Crystal  Space group  Functional  Result  experimental value
Y-Ag-Zn compound YAg3Zn2  P6_3/mmc  r²SCAN  product of resistivity and electron mean free path along the least favourable axis 11.9 ×10⁻¹⁶ Ω m²  -
hafnium tantalum boride HfTa2B6  P6/mmm  r²SCAN  d_NN(B–B) 1.78 Å; shortest Ta–B distance 2.45 Å; shortest Hf–B distance 2.46 Å  -
Sr2Ca6Mn7FeO24  Amm2  r²SCAN+U  calculated energy gap 0.00 eV  -
cesium scandium fluoride Cs2ScF5  P4/mmm  r²SCAN  energy spacing of the two uppermost valence bands 0.10 eV  -
C18H17BrOTi  P-1  r²SCAN+rVV10 shifted to the HSE06 gap  n at 589 nm along the indicatrix axis 39° from the crystallographic c axis 1.83; n (λ = 589 nm, E at 36° to a) 1.92; refractive index at 589 nm for light polarized at 41° to b 2.05  -
cotunnite-type CaH2  Pnma  r²SCAN shifted to the HSE06 gap  refractive index n_a at 589 nm 2.01; n_b(589 nm) 1.99; refractive index n_c at 589 nm 2.04  -
C6H6AgN3O4  P2_1/c  r²SCAN+rVV10  V_zz at the Ag nucleus -16.1 ×10²¹ V/m²; η_Q(Ag) 0.16  -
Sr3Mg7Ge4  C2/m  r²SCAN  ε_1 at 633 nm 7.7; imaginary part of the relative permittivity at 633 nm 19  -
manganese cobalt germanide MnCoGe  Pnma  r²SCAN  ΔH_f -0.22 eV atom⁻¹  -
Co2Ga2Sn  P-3m1  r²SCAN  modulus of elasticity in shear 64.0 GPa; elastic modulus (E) 164 GPa; Poisson's ratio ν 0.28; D_calc 8.39 g/cm3; bulk modulus B 125 GPa; universal anisotropy index A^U 0.33  -
Ba3PdAs2  Pnma  r²SCAN+rVV10 shifted to the HSE06 gap  refractive index n_a at 589 nm 3.93; n_b(589 nm) 3.84; refractive index n_c at 589 nm 3.97  -
Ba2Cu2Te2S  C2/m  r²SCAN+rVV10  S NQCC (absolute value) 12.5 MHz; maximum sulfur nuclear quadrupole resonance (NQR) frequency 6.27 MHz  -
WZ indium phosphide  -  r²SCAN + SOC  split-off energy Δ_so 0.093 eV; spin splitting of the valence band 0.00 meV; conduction band spin-splitting energy 0.00 meV; spin-splitting coefficient α for conduction electrons 0.06 eV Å  -
Sr3CuMnO6  C2/c  r²SCAN+U  average volume per atom 13.2 Å^3/atom  -
Am(H2SO4)2(HSO4)2  P-1  r²SCAN+rVV10  shortest H–O distance 0.99 Å; shortest S–O distance 1.44 Å; shortest Am–O distance 2.49 Å  -
magnesium zinc cobalt fluoride MgZnCoF6  P-31c  r²SCAN+U  bulk elastic modulus 105 GPa  -
vanadium nitride (VN)  I4_1md  r²SCAN  bulk elastic modulus 357 GPa  VN (Fm-3m): bulk modulus = 267.7 GPa (film, from elastic constants measured by line-focus acoustic microscopy)
NbPt8  I4/mmm  r²SCAN  d_NN(Pt–Pt) 2.73 Å; shortest Nb–Pt distance 2.76 Å  -
Y-Mg-Zn compound YMg2Zn  Cmcm  r²SCAN  interband ε_2 at 3 eV 5.1; interband ε_2 at 5 eV 6.0  -
yttrium silver sulfide YAgS2  Pnma  r²SCAN  energy spacing of the two uppermost valence bands 0.09 eV  -
Rb3Y(AsO4)2  P-3m1  r²SCAN  calculated energy gap 4.67 eV  -
calcium manganese bromide Ca5MnBr12  C2/m  r²SCAN+U+rVV10  electron effective mass parallel to the layers 1.8 m_0; electron effective mass for density of states calculations 4.2 m_0; N_C (300 K) 2.2e+20 cm⁻³; energy separation to the next conduction band of the same spin 0.00 eV; energy separation to the opposite-spin conduction band minimum 0.20 eV; hole effective mass m_h* 32 m_0  -
Y5Sc3  P4mm  r²SCAN  total magnetic moment per atom 0.00 μ_B/atom  -
Ca3Rh7Zn2  R-3m  r²SCAN  shortest Rh–Zn distance 2.55 Å; d_NN(Rh–Rh) 2.61 Å; shortest Ca–Rh distance 3.03 Å; shortest Ca–Zn distance 3.09 Å  -